Calculated properties

Q: What does r²SCAN give for Ag2Cl2HgO in Cmc21, orthorhombic?
A: The theoretical least direct gap is 1.31 eV and the theoretical band gap with spin-orbit coupling is 1.04 eV.

Task: estimate the HSE result for CuK2O6Pt2 in C2/m, monoclinic.
Answer: theoretical least direct gap 3.40 eV and theoretical band gap with spin-orbit coupling 3.39 eV

Task: estimate the HSE result for As2Cs4O5 in Cm, monoclinic.
Answer: theoretical least direct gap 3.88 eV and theoretical band gap with spin-orbit coupling 3.88 eV

Task: estimate the HSE result for NbO(N2H6)F5·H2O in Pnma.
Answer: theoretical least direct gap 6.66 eV and theoretical band gap with spin-orbit coupling 6.66 eV

Q: What does HSE give for K3Pt2O4 in Cmcm?
A: The theoretical least direct gap is 0.79 eV.

Task: estimate the HSE result for FKSeTl2 in P21/m, monoclinic.
Answer: theoretical least direct gap 2.19 eV, theoretical band gap with spin-orbit coupling 1.49 eV and theoretical least direct gap with spin-orbit coupling 2.05 eV

Q: What does HSE give for C5H8N2O3 in P21, monoclinic?
A: The theoretical least direct gap is 6.00 eV and the theoretical band gap with spin-orbit coupling is 6.00 eV.

Task: estimate the HSE result for AsBr2K5S4 in Amm2, orthorhombic.
Answer: theoretical least direct gap 3.39 eV and theoretical band gap with spin-orbit coupling 3.39 eV

Q: What does HSE give for C8H10N6O5 in P21, monoclinic?
A: The theoretical least direct gap is 3.43 eV and the theoretical band gap with spin-orbit coupling is 3.43 eV.

Q: What does r2SCAN+rVV10 give for C12H12CdN10O2 in P21/c, monoclinic?
A: The theoretical least direct gap is 3.57 eV.

Task: estimate the HSE result for AlBeLa3S7 in P63, hexagonal.
Answer: theoretical least direct gap 3.27 eV and theoretical band gap with spin-orbit coupling 2.99 eV

In the lab, BaMo2O8Sr (alloy, I41/a) shows a band gap of 4.71 eV (nanostructure, UV-visible absorption).
Task: estimate the r²SCAN result for BaMo2O8Sr in I-4m2, tetragonal.
Answer: theoretical least direct gap 4.38 eV